First-principles data

Within optB86b-vdW, the (0001) surface plane of Hg₃Li (P6₃/mmc, hexagonal) (7.1 Å thick film) is found to have a work function φ of 4.22 eV.
Within PW91, the (0001) surface of Pb3Sn (P63/mmc) (5.6 Å film) is found to have a work function φ of 3.98 eV.
A (010) film of WMoSi4 (about 8 Å thick ({001} on the underlying tetragonal axes)) was studied in DFT (PBEsol), where its work function φ equals 4.47 eV.
Within DFT (PBE), the (001) surface plane of monoclinic cupric fluoride (11.7 Å thick film) is found to have a work function φ of 7.24 eV.
Within DFT (PBE), a film, in (10-10) orientation, of Ti (titanium) (approximately 13 Å thick, with Ta on the outermost Ti sites) is found to have a work function φ of 4.64 eV.
A 2D slab of CuSnO₂ (P4mm, tetragonal) (2 layers thick) was studied in PBE+D3(BJ) (remark: doubtful), where its work function φ equals 5.17 eV.
Within r²SCAN+rVV10, a 2D slab of ReSSe (P-3m1, trigonal) (4 layers thick) is found to have a work function φ of 4.36 eV.
Within r2SCAN meta-GGA, a neutral V vacancy in a sheet of VOCl (24-atom cell) (remark: doubtful) is found to have a work function φ of 6.02 eV.
Experiment gives Hf (P63/mmc) a work function of 3.53 eV (thermionic). The (10-10) surface of hcp Hf (P63/mmc) (10.9 Å film) was studied in r2SCAN meta-GGA, where its work function φ equals 3.89 eV.
A (111) film of AuGa2 (about 14 Å thick, with Sb for the outermost Ga) was studied in DFT (PBE), where its work function φ equals 4.27 eV.
Measurements on NbSe2 (P63/mmc) find a work function of 5.9 eV. Within optB88-vdW, a 2D slab of NbSe₂ (niobium diselenide) (R-3m, rhombohedral) (3 layers thick) is found to have a work function φ of 5.21 eV.
The (11-20) surface of InBP2 (P3m1) (5.5 Å film) was studied in r²SCAN+SOC, where its work function φ equals 5.05 eV.
The (100) surface plane of Fe₂LaAsN (Cmcm, orthorhombic) (3.8 Å thick film) was studied in BLYP (remark: doubtful), where its work function φ equals 2.85 eV.
A film, in (11-20) orientation, of NbN (niobium mononitride) (approximately 9 Å thick, with Al on the outermost Nb sites) was studied in DFT (PBE), where its work function φ equals 3.43 eV.
A film, in (110) orientation, of ZnCdPt₂ (approximately 8 Å thick, with In on the outermost Cd sites) was studied in DFT-LDA, where its work function φ equals 4.90 eV.
Within DFT (PBE), the (001) surface of MnSe (Fm-3m) (12.8 Å film) is found to have a work function φ of 3.94 eV.
Within DFT (PBEsol), the (010) surface plane of MoW (Cmmm, orthorhombic) (4.4 Å thick film) is found to have a work function φ of 4.60 eV.
Within r²SCAN+rVV10, a 2D slab of Ta₂PdS₂Se₄ (Cm, monoclinic) (layer count 1) (remark: doubtful) is found to have a work function φ of 5.42 eV.
The (010) surface plane of WNbGeSi₃ (Amm2, orthorhombic) (4.6 Å thick film) was studied in DFT (PBEsol), where its work function φ equals 4.35 eV.
The (100) surface plane of MnP-type nickel germanide (7.9 Å thick film) was studied in DFT-LDA, where its work function φ equals 4.88 eV.
The (110) surface plane of HfTiCN (P4/mmm, tetragonal) (9.0 Å thick film) was studied in DFT-LDA, where its work function φ equals 3.45 eV.
The (10-10) surface of MoAl5 (P6322) (12.7 Å film) was studied in r2SCAN meta-GGA, where its work function φ equals 4.10 eV.
The (110) surface plane of PdCoFe₂ (P4/mmm, tetragonal) (3.8 Å thick film) was studied in DFT (PBE), where its work function φ equals 4.62 eV.
Within DFT (PBEsol), the (0001) surface of Rh2O3 (R-3c) (4.6 Å film) is found to have a work function φ of 4.87 eV.